DFT results

## LiTiNO [Pmmn], neutral Li(Ti) defect, 32-atom cell
HSE06 results
remark: doubtful: a missing or small moment may come from starting with too little spin, or none
theoretical widest gap near the Fermi level: 2.069 eV
net spin moment of the cell: 0.000 μB
largest spin moment on one atom: 0.000 μB

## KLiZnO2 [C2/m]
r2SCAN-L results
theoretical widest gap near the Fermi level: 2.562 eV
theoretical gap between filled and empty levels: 2.562 eV

## ordered Mg0.625Zn0.375O [P3m1], Ca(Mg) defect (site 1 of 5), 1 in 15
HSE06 results
theoretical widest gap near the Fermi level: 3.453 eV
theoretical gap between filled and empty levels: 3.453 eV

## BeZnTe2 [Pmn21], As substituting for Te (next to 1 Be and 3 Zn), 1 in 16
LDA results
theoretical widest gap near the Fermi level: 1.725 eV
theoretical gap between filled and empty levels: 0.000 eV

## KCuH2 [I-42d], Zn(Cu) defect, 1 in 8
PBEsol results
theoretical widest gap near the Fermi level: 1.950 eV
theoretical gap between filled and empty levels: 0.000 eV

## Bi3AsS3 [P2_1/m], neutral Vac(Bi) defect (next to 1 As and 6 S), 28-atom cell
HSE06 results
theoretical widest gap near the Fermi level: 0.818 eV
theoretical gap between filled and empty levels: 0.000 eV

## Ga2S2Te [I4_1md], As(Te) defect, 1 in 6
HSEsol results
remark: doubtful
theoretical widest gap near the Fermi level: 1.423 eV

## BaSrPBr [R3m], neutral P vacancy, 28-atom cell
HSE06 results
theoretical widest gap near the Fermi level: 0.873 eV
net spin moment of the cell: 1 μB
largest spin moment on one atom: 0.017 μB

## cesium nickel trifluoride [R3m]
LDA+U results
theoretical widest gap near the Fermi level: 4.395 eV
theoretical gap between filled and empty levels: 4.395 eV

## ordered Cs0.5K0.5ClF [I4mm], neutral Vac(Cl) defect (5-fold site), 30-atom cell
HSE06 results
remark: doubtful
theoretical widest gap near the Fermi level: 3.047 eV

## BaCuAs [P213], Ca substituting for Ba, 1 in 16
HSE06 results
theoretical widest gap near the Fermi level: 1.268 eV
theoretical gap between filled and empty levels: 1.268 eV

## Fr2PdBr6 [Fm-3m]
HSE06 results
theoretical widest gap near the Fermi level: 1.919 eV
theoretical gap between filled and empty levels: 1.919 eV

## Ga8PAs7 [Cm], Si substituting for Ga (site 2 of 8), 1 in 16
HSE06 results
theoretical widest gap near the Fermi level: 1.117 eV
theoretical gap between filled and empty levels: 0.000 eV

## ordered ZnS0.375Se0.5Te0.125 [Pm], Cl(S) defect (site 1 of 3), 1 in 6
PBEsol results
theoretical widest gap near the Fermi level: 0.748 eV
theoretical gap between filled and empty levels: 0.000 eV

## Mg3CdZn2Se6 [Cm]
PBEsol results
theoretical widest gap near the Fermi level: 1.439 eV
theoretical gap between filled and empty levels: 1.439 eV

## β-magnesium molybdate [C2/m]
HSE06 results
theoretical widest gap near the Fermi level: 5.164 eV
theoretical gap between filled and empty levels: 5.164 eV
experiment: optical gap 4.97 eV (the energy at which the edge's Urbach tails converge, from 100 to 500 K, by optical absorption, on a single crystal)